Computed values

SrCaAu2Sb2 [Cm] was studied in HSE06, where its volume per atom equals 27.6 Å³ per atom. Within LAK, intermetallic Pd<sub>4</sub>Mo [No. 166] is found to have a volume per atom of 16.1 Å³ per atom. Within PET-OMAD-S (machine-learned potential), Rb<sub>2</sub>MgZnSTe<sub>2</sub> [No. 8] is found to have a volume per atom of 31.8 Å³ per atom. epsilon-InSe [No. 187] was studied in rVV10, where its volume per atom equals 30.8 Å³ per atom. Within PBEsol, Au2In2CuSb [R3m] is found to have a volume per atom of 21.8 Å³ per atom. the potassium beryllium phosphide KBeP [No. 187] was studied in HSE06, where its volume per atom equals 20.8 Å³ per atom. Within Hartree-Fock, Ga<sub>4</sub>SnSb<sub>2</sub>Te [No. 121] (under 2 GPa pressure) is found to have a volume per atom of 29.9 Å³ per atom. the platinum silicide PtSi<sub>2</sub> [No. 225] was studied in GAM, where its volume per atom equals 15.6 Å³ per atom. Within PET-OMAD-S (machine-learned potential), the scandium indium nitride ScInN<sub>2</sub> [No. 59] is found to have a volume per atom of 11.8 Å³ per atom. La3AlS [Pm-3m] was studied in HSE06, where its volume per atom equals 32.8 Å³ per atom. Cd<sub>2</sub>Sn<sub>2</sub>As<sub>2</sub>BiSb [No. 5] (+1.2% [100] uniaxial strain) was studied in HSE06, where its volume per atom equals 32.3 Å³ per atom. Within OFR2, intermetallic MgHf<sub>2</sub>In<sub>3</sub> [No. 123] is found to have a volume per atom of 21.1 Å³ per atom. As measured, NiO (Fm-3m) has a volume of 9.12 Å³/atom (diffraction). Within r2SCAN, the nickel oxide NiO [No. 131] is found to have a volume per atom of 9.6 Å³ per atom. MgGe<sub>2</sub>O<sub>5</sub> [No. 63] was studied in SevenNet-l3i5 (machine-learned potential), where its volume per atom equals 11.1 Å³ per atom. Within LDA, full-Heusler Co<sub>2</sub>FeAl is found to have a volume per atom of 10.8 Å³ per atom. Within PBEsol, In3AlPN3 [P3m1] is found to have a volume per atom of 16.5 Å³ per atom. Within HSE06, intermetallic BaRhZn<sub>2</sub> [No. 166] is found to have a volume per atom of 23.9 Å³ per atom. Experimentally, unstrained TaN (P-6m2) has a volume of 10.78 Å³/atom (diffraction). Within PET-MAD-S 1.6 (machine-learned potential), θ-TaN (+0.75% (10-10) biaxial strain) is found to have a volume per atom of 10.9 Å³ per atom. Within HSE06, the nickel tungsten fluoride NiWF<sub>6</sub> [No. 148] is found to have a volume per atom of 13.7 Å³ per atom. In the lab, unstrained PtAl2 (Fm-3m) shows a volume of 17.20 Å³/atom (diffraction). fluorite-type PtAl<sub>2</sub> (-2.4% [111] uniaxial strain) was studied in rVV10+SOC, where its volume per atom equals 17.6 Å³ per atom. Li2TeIBr5 [Cm] (+2% uniaxial strain along [100]) was studied in PET-OMat-S+D3(BJ) (machine-learned potential), where its volume per atom equals 28.8 Å³ per atom. Ca<sub>4</sub>Cu<sub>4</sub>SbAs<sub>3</sub> [No. 107] (under 20 GPa pressure) was studied in LDA, where its volume per atom equals 15.9 Å³ per atom. SnB2ZrS3O3 [P1] was studied in PBEsol, where its volume per atom equals 17.4 Å³ per atom. Experimentally, PtGe2 (Pnnm) has a volume of 17.39 Å³/atom (diffraction). Within BEEF-vdW, the platinum germanide PtGe<sub>2</sub> [No. 225] is found to have a volume per atom of 19.1 Å³ per atom.